HgBr (I4/mmm): calculated and measured properties

### Highest zone-center phonon (calculated without LO-TO splitting)
| source | value | notes |
|---|---|---|
| DFT (LDA) | 212 cm⁻¹ | calculated |
| r²SCAN+D3(BJ) | 209.9 cm⁻¹ | calculated |
| r²SCAN+rVV10 | 209 cm⁻¹ | calculated |
| PET-OMAD-S+D3(BJ) (machine-learned potential) | 208.7 cm⁻¹ | calculated |
| rev-vdW-DF2 | 198.5 cm⁻¹ | calculated |
| experiment | 221 cm⁻¹ | tetragonal, single crystal, 300 K, A1g mode, Raman scattering |
| experiment | 220 cm⁻¹ | Raman and infrared spectroscopy |

### Lattice constant c
| source | value | notes |
|---|---|---|
| HSE06+D3 | 11.25 Å | calculated |
| r²SCAN+D3(BJ) | 11.29 Å | calculated |
| experiment | 11.12 Å | HgCl type |
| experiment | 11.132 Å | tetragonal |
| experiment | 11.133 Å | β, Hg2Cl2 type |
| experiment | 11.138 Å | - |

### Formation energy
| source | value | notes |
|---|---|---|
| HSE06+D3 | -0.489 eV/atom | calculated |
| SevenNet-0+D3(BJ) (machine-learned potential) | -0.584 eV/atom | calculated |
| r²SCAN+rVV10 | -0.492 eV/atom | calculated |
| rev-vdW-DF2 | -0.56 eV/atom | calculated |
| r²SCAN+D3(BJ) | -0.63 eV/atom | calculated |
| optB86b-vdW | -0.394 eV/atom | calculated |
| r²SCAN+D4 | -0.506 eV/atom | calculated |
| DFT (LDA) | -0.635 eV/atom | calculated |
| experiment | -49.42 kcal/mol for Hg2Br2, or -0.5358 eV/atom | formation enthalpy, 298 K |
| experiment | -206.94 kJ/mol for Hg2Br2, or -0.5362 eV/atom | formation enthalpy, β, tetragonal, 298.15 K |
| experiment | -206.9 kJ/mol for Hg2Br2, or -0.5361 eV/atom | formation enthalpy, compiled standard thermodynamic table |

### Volume
| source | value | notes |
|---|---|---|
| rev-vdW-DF2 | 30.57 Å³/atom | calculated |
| HSE06+D3 | 31.9 Å³/atom | calculated |
| MACE-MPA-0+D3(BJ) (machine-learned potential) | 31.58 Å³/atom | calculated |
| DFT (LDA) | 27.66 Å³/atom | calculated |
| optB86b-vdW | 30.45 Å³/atom | calculated |
| r²SCAN+D3(BJ) | 30.43 Å³/atom | calculated |
| r²SCAN+D4 | 30.67 Å³/atom | calculated |
| SevenNet-0+D3(BJ) (machine-learned potential) | 30.55 Å³/atom | calculated |
| r²SCAN+rVV10 | 29.86 Å³/atom | calculated |
| PET-OMAD-S+D3(BJ) (machine-learned potential) | 27.51 Å³/atom | calculated |
| PBEsol+D3(BJ) | 27.72 Å³/atom | calculated |
| experiment | 30.00 Å³/atom | diffraction |

### Density
| source | value | notes |
|---|---|---|
| r²SCAN+D4 | 7.59 g/cm³ | calculated |
| r²SCAN+D3(BJ) | 7.652 g/cm³ | calculated |
| HSE06+D3 | 7.301 g/cm³ | calculated |
| optB86b-vdW | 7.65 g/cm³ | calculated |
| r²SCAN+rVV10 | 7.8 g/cm³ | calculated |
| experiment | 7.51 g/cm³ | - |

### Lattice constant a
| source | value | notes |
|---|---|---|
| HSE06+D3 | 4.761 Å | calculated |
| r²SCAN+D3(BJ) | 4.643 Å | calculated |
| experiment | 4.66 Å | HgCl type |
| experiment | 4.659 Å | tetragonal |
| experiment | 4.667 Å | - |